Computed values

With HSE06@PBE, we obtain for anti-K2NiF4-type Sr$_4$Sb$_2$O (+4.5% shear strain between [100] and [001]) a calculated bandgap energy of 1.55 eV.
Calculations on TaNbN2 in P-6 (-1.6% biaxial strain in the (0001) plane) with PBEsol yield a mean atomic volume of 11.0 Å³ per atom.
Calculations on nitratine (NaNO$_3$) in R$\bar{3}$c, rhombohedral (at 1.5 GPa) with PBE (remark: without LO-TO splitting) yield a maximum zone-center phonon frequency (no LO-TO splitting) of 1381 cm^-1. Experimentally, NaNO3 (R-3c) has a highest zone-centre phonon of 1384 cm⁻¹ (powder, film, micro-Raman).
Calculations on Mg$_2$AgCd in Fm$\bar{3}$m, cubic (-2% uniaxial strain along [111]) with PET-MAD-S 1.6 (machine-learned potential) yield a mean atomic volume of 18.8 Å³ per atom.
With PBE+D3(BJ), we obtain for Zn$_2$PCl in P3m1, trigonal a mean atomic volume of 22.2 Å³ per atom.
With rev-vdW-DF2, we obtain for MgPbS$_2$ in P$\bar{6}$m2, hexagonal a mean atomic volume of 29.8 Å³ per atom.
Calculations on RbHClF in Ima2, orthorhombic with PBEsol yield an electron effective mass of 0.46 m_e.
With PBE, we obtain for Ag$_3$Cu$_3$Sn$_2$ in Pm, monoclinic a mean density of states in a window of roughly ±0.2 eV centred on E$_F$ of 0.290 states/eV per atom.